Computed values

DFT (r2SCAN) predicts that ZnCaSrF$_6$ (Cmc2$_1$) has an enthalpy of formation of -3.67 eV atom⁻¹. DFT (r2SCAN) predicts that Zn$_6$Cd$_4$Ba$_5$O$_{15}$ (C2/m) has a hydrogenic donor ionization energy E$_D$ of 8.97 meV, a donor Bohr radius of 32.5 Å and an effective static dielectric constant seen by a point charge of 24.7. r²SCAN+rVV10 predicts that MgO$_2$H$_2$ (R$\bar{3}$m) has an atomic volume of 8.2 Å3/atom. In experiments on MgO2H2 (P-3m1), the volume is 8.20 Å³/atom (diffraction). DFT (r2SCAN) predicts that a (10$\bar{1}$2)-oriented PbCuTm surface (P6$_3$mc) (remark: on the Cu side of (10−12), nearest to Cu) has a DFT-r2SCAN energy of side-by-side CH$_4$ dissociation products of -1.05 eV. DFT (PBE) predicts that a (130)-oriented Zn$_2$CuTe$_3$ surface (Cmc2$_1$) has a work function φ of 5.25 eV. DFT (PBEsol) gives Au$_2$PdLu (P4/mmm) an enthalpy of formation of -0.69 eV atom⁻¹. a fit to the RPA's screening (on r²SCAN's bands) predicts that CdZnSeS (R3m) has an inverse range of the dielectric screening of 1.23 Å⁻¹. hybrid DFT (HSE06) predicts that TlTcO4Cl2 (I-4) has a calculated electronic band gap of 3.45 eV.